Compound & Space group & System & Theory & Remark & Cell volume per atom [Å^3/atom] & measured \\
\hline
CsZnP & P63/mmc & - & PET-OMAD-S (machine-learned potential) & - & 27.4 & - \\
tetragonal HfPd$_{2}$Cu & P4/mmm, No. 123 & - & TM & - & 15.2 & - \\
MgMnMo2O8 & P-1 & 2 + 2 superlattice & PBEsol & not the ground state & 10.9 & - \\
orthorhombic YLuBiO$_{2}$ & Cmmm, No. 65 & 1/1 superlattice & LAK & - & 20.5 & - \\
trigonal TiGaRuIr & P3m1, No. 156 & 3/3 superlattice & r²SCAN & - & 14.1 & - \\
AlB2-type CrB$_{2}$ & - & - & BEEF-vdW & doubtful & 7.7 & volume = 7.82 Å³/atom (diffraction) \\
trigonal CrMoP$_{2}$ & P-3m1, No. 164 & 3/3 superlattice & r²SCAN & - & 13.3 & - \\
tetragonal Fe$_{2}$KSe$_{2}$ & I4/mmm, No. 139 & - & PET-OMat-S (machine-learned potential) & - & 20.9 & - \\
CdHgC2N4 & R-3m & 1 + 1 superlattice & LDA & - & 13.0 & - \\
monoclinic VPdIr$_{2}$Pt$_{2}$ & Cm, No. 8 & 2/2 superlattice & MACE-MPA-0 (machine-learned potential) & - & 14.7 & - \\
cubic BaTaO$_{3}$ & Pm-3m, No. 221 & - & r²SCAN & - & 13.7 & - \\
cubic Mg$_{3}$ZnSe$_{4}$ & P-43m, No. 215 & - & HSE06 & - & 25.5 & - \\